Computed values

[optB88-vdW] Al2SeSH2 in P1: cell volume per atom = 20.2 Å3/atom
[PBEsol] MgZn₂O₃ in I4/mmm: cell volume per atom = 9.6 Å3/atom
[PET-OMat-S (machine-learned potential)] D019 WCo₃ in P6₃/mmc, -3% [0001] uniaxial strain: cell volume per atom = 11.3 Å3/atom [measured: unstrained WCo3 (P63/mmc): volume 11.69 Å³/atom (diffraction)]
[PBEsol] CoPtCu in Imm2: cell volume per atom = 12.4 Å3/atom
[HSE06] NiB₄ in R3̄m, biaxial ε∥ = +1%, (0001) plane: cell volume per atom = 7.3 Å3/atom
[HSE06] BaRaPd₂O₆ in P3m1: cell volume per atom = 15.5 Å3/atom
[PBEsol] Cd2Zn4SOTe4 in C2: cell volume per atom = 24.8 Å3/atom
[r2SCAN] Mg₂Y₂LuIn in P3̄m1, biaxial ε∥ = -1.5%, (0001) plane: cell volume per atom = 25.6 Å3/atom
[LDA] BaBiSe₃ in C2/m: cell volume per atom = 32.8 Å3/atom [measured: BaBiSe3 (P212121): volume 30.14 Å³/atom (diffraction)]
[HSE06] InB₃Sb₂As₂ in Amm2, biaxial ε∥ = -4.5%, (001) plane: cell volume per atom = 18.1 Å3/atom
[OFR2] SrPdH₆ in R3̄m, -0.75% [0001] uniaxial strain: cell volume per atom = 10.0 Å3/atom
[r2SCAN] ordered Pd₃Te₁.₅Se₀.₅ in R3: cell volume per atom = 20.9 Å3/atom
[PBEsol] Al₆As₅Sb in P4̄m2, under an applied pressure of 3 GPa: cell volume per atom = 23.0 Å3/atom
[r2SCAN] Nb₃C₂ in C2/m: cell volume per atom = 13.1 Å3/atom
[r2SCAN] W₃TaSi₈ in P4/mmm: cell volume per atom = 13.7 Å3/atom
[r²SCAN+D3(BJ)] InGaSSe in P3m1: cell volume per atom = 25.3 Å3/atom
[HSE06] L12 TiIr₃, under an applied pressure of 5 GPa: cell volume per atom = 13.9 Å3/atom [measured: TiIr3 (Pm-3m) at ambient pressure: volume 14.36 Å³/atom (diffraction)]
[r²SCAN+SOC] LaAl3 in Pmmn: cell volume per atom = 22.2 Å3/atom
[PET-OMat-S (machine-learned potential)] CuRh₂Al in Fm3̄m: cell volume per atom = 13.3 Å3/atom
[rMS-RPBEl] Nb₅Ir in P2/m: cell volume per atom = 17.1 Å3/atom
[PBEsol] MgHgZn2S4 in R3m, +2.4% biaxial strain in the (0001) plane: cell volume per atom = 22.1 Å3/atom
[PBEsol] Hf₂Nb₃V₃S₁₂ in P1: cell volume per atom = 19.4 Å3/atom
[r2SCAN] ordered CaAuP₀.₅Sb₀.₅ in P3m1, under an applied pressure of 1 GPa: cell volume per atom = 22.9 Å3/atom
[HSEsol] V₂MoSi in Ama2: cell volume per atom = 12.9 Å3/atom
[r2SCAN] CsInI₂ in C2/c: cell volume per atom = 52.2 Å3/atom
[r2SCAN] NbTa5 in Cmmm: cell volume per atom = 18.1 Å3/atom
[AM05] ScZrRuRh in F4̄3m: cell volume per atom = 16.5 Å3/atom
[PBEsol] Hf₃PdAg₂ in P4/mmm: cell volume per atom = 18.6 Å3/atom
[rMS-RPBEl] hafnium diphosphide in P6/mmm: cell volume per atom = 16.0 Å3/atom
[MS1] Ag2HfZn3 in P4/mmm: cell volume per atom = 16.0 Å3/atom
[r²SCAN+D3(BJ)] aluminum tantalate in I4₁md: cell volume per atom = 10.2 Å3/atom [measured: AlTaO4 (C2/m): volume 11.73 Å³/atom (diffraction)]
[PBEsol] ordered ScRhTe₀.₂₅S₀.₇₅ in P4̄3m: cell volume per atom = 17.6 Å3/atom